Simulation summary

| Compound | Space group | Case | Method | Result | experimental value |
|---|---|---|---|---|---|
| Mg5SeTe4 | I-4m2 | -3% biaxial strain in the (001) plane | PET-OMAD-S (machine-learned potential) | strain energy 6.436 meV/atom; mean in-plane stress σ<sub>∥</sub> (positive = tensile) -1.111 GPa | - |
| rutile SnO2 | P42/mnm | +3.6% biaxial strain in the (110) plane | r²SCAN | mean atomic volume 12.9 Å^3/atom | unstrained SnO2 (P42/mnm): volume = 11.91 Å³/atom (diffraction) |